Calculated properties

Compound  Space group  Case  Method  Remark  Result  expt.
L10 iron palladium  -  -  PBE  -  formation energy -0.06 eV atom⁻¹  -
In2GaAs3  I-4m2  -1.6% biaxial strain in the (001) plane  PBE  -  strain along the (001) plane normal 1.576 %  -
trigonal Zn₃SSeTe  P3m1, no. 156  -  PBE  -  compression modulus 54 GPa  -
trigonal SbNbP₂Cl₂  P3m1, no. 156  -  SevenNet-l3i5 (machine-learned potential)  doubtful: it includes the strain energy of another functional's geometry  formation energy -0.31 eV atom⁻¹  -
ScPb2TaO6  Amm2  +1.2% biaxial strain in the (010) plane  PBEsol  without LO-TO splitting  highest-frequency Γ mode without LO–TO splitting 714 cm⁻¹  unstrained ScPb2TaO6 (Fm-3m): highest zone-centre phonon 823 cm⁻¹ (single crystal, Raman scattering)
tetragonal NaHgAs  P4/nmm, no. 129  -  PBEsol  -  frequency of the lowest Γ-point optical mode (negative values denote imaginary frequencies) -36.17 cm⁻¹  -
PtSi  P213  -  PBE  -  mean atomic volume 15.3 Å³/atom  PtSi (Pnma): volume 14.79 Å³/atom (diffraction)
Ni12LiAl3  P4/mmm  -  PBE  -  magnetization M 0.23 μB/atom  -